First-principles data

Crystal	Symmetry	observed	Theory	Electronic dielectric permittivity ε_el (r2SCAN meta-GGA)
MgZnSnO4	P4122	-	DFT-r2SCAN	3.67
tetragonal Cd₂TeSe	P4̄m2	-	DFT-r2SCAN	7.11
Na4SiO4	P-1	-	DFT-r2SCAN	2.38
monoclinic NaTaSiO₅	C2/c	-	DFT-r2SCAN	3.52
orthorhombic Bi₂TiO₅	Cmc2₁	-	DFT-r2SCAN	5.09
Ag2Ga2SeS3	C2	-	DFT-r2SCAN	6.58
SrSn3S4	Pm	-	DFT-r2SCAN	10.96
Pb2OSe	C2/c	-	DFT-r2SCAN	10.43
trigonal BaAs₂O₆	P3̄1m	-	DFT-r2SCAN	3.32
monoclinic bismuth tungsten oxide	C2/m	-	DFT-r2SCAN	6.17
ε-gallium monotelluride	-	GaTe (C2/m): electronic permittivity 6.2	DFT-r2SCAN	7.94
cubic Ca₃CdTe₄	P4̄3m	-	DFT-r2SCAN	4.60
orthorhombic aluminium tetraoxycarbide	Cmc2₁	-	DFT-r2SCAN	3.14
cadmium(II) telluride	-	electronic permittivity 7.2 (optical dielectric constant)	DFT-r2SCAN	7.47
orthorhombic lead(II) zirconate	Amm2	PbZrO3 (Pbam): electronic permittivity 4.8	DFT-r2SCAN	5.49
orthorhombic tellurium(VI) fluoride	-	-	DFT-r2SCAN	2.03
orthorhombic LaInS₃	Pnma	-	DFT-r2SCAN	8.08
chalcopyrite magnesium silicon diphosphide	I4̄2d	electronic permittivity 7.423 (single crystal, in the basal plane, ellipsometry)	DFT-r2SCAN	7.71
Mg2ZnBN3	P63/mmc	-	DFT-r2SCAN	4.39
GaAsF6	R-3	-	DFT-r2SCAN	2.58
gamma-Ca2SiO4	Pnma	-	DFT-r2SCAN	2.83
hexagonal aluminium monotelluride	P6̄m2	-	DFT-r2SCAN	6.69
Rb2AgNbSe4	Fddd	-	DFT-r2SCAN	4.35
perovskite lanthanum indium oxide	-	-	DFT-r2SCAN	4.48